{"formula": "Ca2MgZn3O6", "sg": "R3", "case": "-1% biaxial strain in the (0001) plane", "xc": "DFT-PBE", "unit cell dimension a [angstrom]": 5.951, "lattice parameter c [angstrom]": 16.20, "density [g/cm^3]": 3.975, "⟨d_NN⟩ [angstrom]": 2.021, "shortest center-to-vertex distance in the Ca coordination polyhedron [angstrom]": 2.176, "maximum distance from Ca to its first-shell neighbors [angstrom]": 2.514}
{"formula": "wurtzite SiGe", "sg": "P63mc", "case": "-2.4% biaxial strain in the (0001) plane, other dimensions held", "xc": "DFT-PBE", "remark": "without LO-TO splitting", "highest phonon wavenumber at q = 0 (without LO–TO splitting) [1/cm]": 420, "experiment": "Si0.5Ge0.5 (diamond-type random alloy, Fd-3m): highest zone-centre phonon = 490 cm⁻¹ (film, 300 K, Raman scattering)"}
{"formula": "hcp copper", "case": "ε_biax = +0.8% in the (0001) plane", "xc": "SevenNet-0 (machine-learned potential)", "volume [Å³/atom]": 11.9, "experiment": "unstrained Cu (Fm-3m): volume = 11.81 Å³/atom (diffraction)"}
{"formula": "scandium aluminum nitride (ScAlN₂)", "sg": "P4/mmm", "xc": "DFT-PBE", "C33 [GPa]": 368.7, "C44 [GPa]": 196.4}
{"formula": "HZO", "sg": "P2₁/m", "xc": "SevenNet-l3i5 (machine-learned potential)", "formation energy [eV/atom]": -3.40}
{"formula": "Cs₂IBr", "sg": "Fm3̄m", "xc": "WC", "bulk modulus B [GPa]": 15}
{"formula": "intermetallic NbMo₃", "sg": "Cmmm", "case": "[010] axis strained uniaxially by -1%", "xc": "DFT-PBEsol", "calculated band gap [eV]": 0.00}
{"formula": "intermetallic Fe₃Co₁₀Mn", "sg": "P3m1", "xc": "PET-OMat-S (machine-learned potential)", "C44 [GPa]": 71.00}